trigonal InGa2N2As (space group P3m1) ((10-10) plane strained biaxially by +3.6%) was studied in r²SCAN (remark: without LO-TO splitting), where its highest Γ-point phonon frequency equals 604 cm^-1.

rhombohedral In2Al5As4P3 (space group R3m) was studied in GGA-PBEsol (remark: without LO-TO splitting), where its highest Γ-point phonon frequency equals 434 cm^-1.

Within rVV10, trigonal SnSeTe (space group P-3m1) ((0001) plane strained biaxially by +1.5%) (remark: without LO-TO splitting) is found to have a highest Γ-point phonon frequency of 143 cm^-1.

Within PET-OMat-S (machine-learned potential), triclinic CuAgGa2Se2Te2 (space group P1) (using the CuAgAl2Se2Te2 cell parameters) (remark: without LO-TO splitting) is found to have a highest Γ-point phonon frequency of 223 cm^-1.

Within GGA-PBEsol, cubic Cu3AsS4 (space group P-43m) (remark: without LO-TO splitting) is found to have a highest Γ-point phonon frequency of 331 cm^-1.

tetragonal MgAl2Se4 (space group P-42m) was studied in PET-OMat-S+D3(BJ) (machine-learned potential) (remark: without LO-TO splitting), where its highest Γ-point phonon frequency equals 416 cm^-1.

In the lab, unstrained WS2 (P63/mmc) shows a highest zone-centre phonon of 438.3 cm⁻¹ (powder, 300 K, infrared reflectance). 2H-WS2 ((0001) plane strained biaxially by +2%) was studied in r2SCAN+D3(BJ) (remark: without LO-TO splitting), where its highest Γ-point phonon frequency equals 433 cm^-1.

Within DFT-LDA, GaAlSb2 (space group Pmc21) (remark: without LO-TO splitting) is found to have a highest Γ-point phonon frequency of 326 cm^-1.

Within r²SCAN, orthorhombic Al4CO4 (space group Cmc21) ((001) plane strained biaxially by +1%) (remark: without LO-TO splitting) is found to have a highest Γ-point phonon frequency of 907 cm^-1.

Within r²SCAN, trigonal SrCoO6Br (space group P312) (-0.5% [0001] uniaxial strain) (remark: without LO-TO splitting) is found to have a highest Γ-point phonon frequency of 714 cm^-1.

Within GGA-PBEsol, SrPdAu4 (space group F-43m) (remark: without LO-TO splitting) is found to have a highest Γ-point phonon frequency of 220 cm^-1.

Within PET-OMat-S (machine-learned potential), rhombohedral ordered In0.25Ga0.75P0.5As0.5 (space group R3m) (remark: without LO-TO splitting) is found to have a highest Γ-point phonon frequency of 341 cm^-1.

In the lab, unstrained GaP (zinc blende, F-43m) shows a highest zone-centre phonon of 367.3 cm⁻¹ (300 K, Raman scattering). Within r²SCAN, 2H-GaP ((10-10) plane strained biaxially by +0.75%) (remark: without LO-TO splitting) is found to have a highest Γ-point phonon frequency of 368 cm^-1.

Within HSE, rhombohedral CoNiGe4 (space group R-3m) (remark: without LO-TO splitting) is found to have a highest Γ-point phonon frequency of 255 cm^-1.

trigonal YSc2In3N6 (space group P3m1) was studied in r²SCAN (remark: without LO-TO splitting), where its highest Γ-point phonon frequency equals 622 cm^-1.

Within rVV10, hexagonal WMo2Se2Te4 (space group P-6m2) ((0001) plane strained biaxially by -3%) (remark: without LO-TO splitting) is found to have a highest Γ-point phonon frequency of 283 cm^-1.